DFT results

crystal & space group & case & theory & remark & formation energy [eV per atom] & measured \\
\hline
ZrTeBrI & R3m, #160 & - & HSE06+D3(BJ) & - & -0.82 & - \\
In5GaAs4Sb2 & Pmm2 & - & DFT-LDA & - & -0.17 & - \\
MnTe₂ (manganese ditelluride) & Pnnm, #58 & - & PET-OMat-S (machine-learned potential) & - & -0.25 & MnTe2 (Pa-3): formation enthalpy = -124.7 kJ/mol (powder, 298 K, EMF with liquid electrolyte) \\
CoAg₂Cu₃Sn₆ & P3m1, #156 & - & PET-OMat-S (machine-learned potential) & - & 0.00 & - \\
Tl2TeO4 & I4/mmm & - & r2SCAN meta-GGA & - & -0.99 & - \\
W₂Pt₄Ni₃ & C2/m, #12 & - & DFT (PBEsol) & - & -0.29 & - \\
BaSrNH & P6₃mc, #186 & - & DFT (PBEsol) & - & -0.45 & - \\
In₄NP₂Sb & P3m1, #156 & P3m1 ordered phase, 10% dissimilar pairs & DFT-LDA & doubtful: it includes the strain energy of another functional's geometry & -0.02 & - \\
BaEuCu₂Se₂F₂ & P4mm, #99 & - & SevenNet-l3i5 (machine-learned potential) & - & -2.01 & - \\
LaPdAs & P6̄m2, #187 & - & DFT-LDA & - & -1.25 & - \\
Rb₂KCu₃P₂ & R3̄m, #166 & - & MACE-MPA-0 (machine-learned potential) & - & -0.28 & - \\
MgIrF6 & R-3 & - & DFT-LDA & - & -2.62 & - \\
ordered HgSnS₀.₅Te₁.₅ & Pmmm, #47 & - & r2SCAN meta-GGA & - & -0.18 & - \\
Ti₅Ni₃ & Im3̄m, #229 & - & DFT (PBEsol) & - & -0.24 & - \\
C₆H₆FNO & P2₁, #4 & - & DFT-LDA & doubtful: it includes the strain energy of another functional's geometry & -0.37 & - \\
La2V2C3 & C2/m & - & RPA@r2SCAN & - & -0.34 & - \\
In₂AlB₂N₅ & R3m, #160 & - & PET-OMat-S (machine-learned potential) & - & -0.18 & - \\
YOF (yttrium oxyfluoride) & P6₃/mmc, #194 & - & DFT (PBEsol) & - & -3.72 & YOF (R-3m): formation enthalpy = -1235 kJ/mol (powder, 298 K, oxide melt drop solution calorimetry) \\
Au₄S₃ & I4₁/amd, #141 & - & HSE06 hybrid DFT & doubtful: it includes the strain energy of another functional's geometry & 0.03 & - \\
GaBiV₂O₈ & P1̄, #2 & - & r2SCAN meta-GGA & - & -2.19 & - \\
Ni₂CuAuTe₈ & C2/m, #12 & - & rev-vdW-DF2 & - & -0.13 & - \\
Na₂SeO₄ (sodium selenate) & Cmcm, #63 & - & MACE-MPA-0 (machine-learned potential) & - & -1.49 & Na2SeO4 (Fddd): formation enthalpy = -258 kcal/mol, or -1.6 eV/atom (298 K) \\
Nb₄CrCuB₄ & P4/m, #83 & - & HSE06 hybrid DFT & doubtful: it includes the strain energy of another functional's geometry & -0.60 & - \\
HgPb₂SnS₄ & C2/m, #12 & - & PET-OMat-S (machine-learned potential) & - & -0.36 & - \\